Li₂FeO₂ (P-3m1, trigonal) (keeping the Li₂MnO₂ lattice) was studied in PBEsol, where its magnetic moment equals 0.80 Bohr magnetons per atom.
ordered GaTe₀.₅Se₀.₂₅S₀.₂₅ (P3m1, trigonal) was studied in HSE06@PBE, where its calculated minimum vertical band gap equals 0.505 eV.
Within PBE+D3(BJ), Ti₂Sn₃S₅Se₅ (P3m1, trigonal) (+3% (0001) biaxial strain, out-of-plane dimension fixed) is found to have a nearest-neighbor distance averaged over all atoms of 2.606 Å, a shortest S–neighbor distance in the first coordination shell of 2.471 Å and a distance from S to its farthest first-shell neighbor of 2.615 Å.
Within LDA, PtPdSi (Amm2) (+1.6% biaxial strain in the (001) plane) is found to have a mean density of states in a window of roughly ±0.2 eV centred on EF of 0.222 states/eV per atom.
rock-salt HfC (Fm-3m) was studied in r²SCAN, where its mean density of states in a window of roughly ±0.2 eV centred on EF equals 0.129 states/eV per atom.
TiNb₂Mo₃N₆ (P3m1, trigonal) ([11-20], [1-100] shear strain component = +4.5%) was studied in PBEsol, where its mean density of states in a window of roughly ±0.4 eV centred on EF equals 0.410 states/eV per atom, its E_strained − E_unstrained equals 9.974 meV atom⁻¹ and its shear stress τ equals 7.444 GPa.
Within PBE, SnFeGe (Ima2, orthorhombic) (AFM stacking of FM (110) layers) is found to have a calculated band-gap energy of 0.00 eV.
SrNbO₃ (P4/mbm, tetragonal) (uniaxial strain ∥ [001]: -0.8%) was studied in LDA, where its lattice parameter along the a axis equals 5.620 Å, its c equals 3.978 Å, its density equals 6.040 g/cm3, its nearest-neighbor distance averaged over all atoms equals 2.124 Å, its shortest Nb–neighbor distance in the first coordination shell equals 1.989 Å and its distance from Nb to its farthest first-shell neighbor equals 2.004 Å.
ilmenite-type MnSnO₃ (R-3, rhombohedral) (ε_biax = +3% in the (0001) plane) was studied in PBE, where its lattice parameter along the a axis equals 5.582 Å, its c equals 14.22 Å, its density equals 5.756 g/cm3, its nearest-neighbor distance averaged over all atoms equals 2.115 Å, its shortest Sn–neighbor distance in the first coordination shell equals 2.108 Å and its distance from Sn to its farthest first-shell neighbor equals 2.177 Å. In experiments on unstrained MnSnO3 (R-3), a = 5.359, c = 14.505 Å (diffraction).
Within PBE+D3(BJ), 1T-TiTe₂ (P-3m1, trigonal) (external pressure of 4 GPa) is found to have a relative volume change of -7.238 %.
Zn3InGaO6 (R3m) (+3.6% biaxial strain in the (0001) plane) was studied in PBEsol, where its lattice parameter along the a axis equals 3.412 Å, its c equals 40.12 Å, its density equals 5.871 g/cm3, its nearest-neighbor distance averaged over all atoms equals 1.977 Å, its shortest In–neighbor distance in the first coordination shell equals 2.217 Å and its distance from In to its farthest first-shell neighbor equals 2.227 Å.
CdZnSSe (R3m) (-1% biaxial strain in the (0001) plane) was studied in Stillinger-Weber (force field), where its E_strained − E_unstrained equals 1.974 meV atom⁻¹ and its mean in-plane stress (negative in compression) equals -1.353 GPa.
Ge₃SiC (R3m, rhombohedral) (uniaxial strain ∥ [0001]: -1%) was studied in PBEsol, where its volume per atom equals 17.7 A^3/atom.
Within r²SCAN, Sc3Al2N5 (C2/m) (+3% biaxial strain in the (100) plane, other dimensions held) is found to have a mh* (harmonic average over directions) of 0.452 m_e, an E_strained − E_unstrained of 28.99 meV atom⁻¹ and a mean in-plane stress (negative in compression) of 14.47 GPa.
Within MACE-MPA-0 (machine-learned potential), Ge₂CO₆ (C222, orthorhombic) is found to have a formation energy per atom of -1.39 eV/atom.
Within r²SCAN, LiNiSn₂O₆ (C2/c, monoclinic) is found to have a largest local magnetic moment (spin contribution) of 1.060 Bohr magnetons.
Within PBE, GaAlP2 (P-4m2) (+1% biaxial strain in the (001) plane) is found to have a lowest zone-centre optic mode frequency (negative when imaginary) of 125.1 cm⁻¹, an orientationally averaged electronic relative permittivity εr,∞ of 9.415 and an orientationally averaged refractive index in the long-wavelength limit of 3.068.
Y₄CdAs₄S (R3m, rhombohedral) was studied in PBE, where its mh* (harmonic average over directions) equals 1.773 m_e.
ordered In₀.₇₅Ga₀.₂₅As (P-43m, cubic) (uniaxial strain ∥ [111]: +0.8%) was studied in PBE+D3, where its E_strained − E_unstrained equals 0.358 meV atom⁻¹ and its uniaxial stress (tension positive) equals 0.687 GPa.
AlBN₂ (P3m1, trigonal) (ε_biax = -2% in the (0001) plane) was studied in GLLB-SC (remark: doubtful), where its me* equals 0.54 m_e.
Within PBEsol, ordered Ba₀.₅Ca₀.₅SnO₃ (Amm2, orthorhombic) (remark: without LO-TO splitting) is found to have a maximum zone-center phonon frequency (no LO-TO splitting) of 763 cm⁻¹.
KSrCO₃F (P-6m2, hexagonal) (ε_biax = -1% in the (0001) plane) was studied in PET-OMat-S+D3(BJ) (machine-learned potential), where its volume per atom equals 16.0 A^3/atom. Experimentally, unstrained KSrCO3F (P-6m2) has a volume of 16.07 Å³/atom (293 K, diffraction).
Li₂VNbO₆ (R3, rhombohedral) was studied in r²SCAN (remark: doubtful: it includes the strain energy of another functional's geometry), where its formation energy per atom equals -2.59 eV/atom.
Cs₂SnI₆ double perovskite (uniaxial strain ∥ [001]: +2%) was studied in HSE06, where its calculated band-gap energy equals 0.95 eV.